Computed values

Li<sub>5</sub>CuF<sub>6</sub> (space group No. 12); HSE06; ΔH<sub>f</sub>: -2.69 eV/atom
vacancy-ordered double perovskite rubidium hexachlorotellurate(IV); r2SCANh; atomic volume: 30.4 Å³ per atom; vs experimental value: volume 29.77 Å³/atom (diffraction)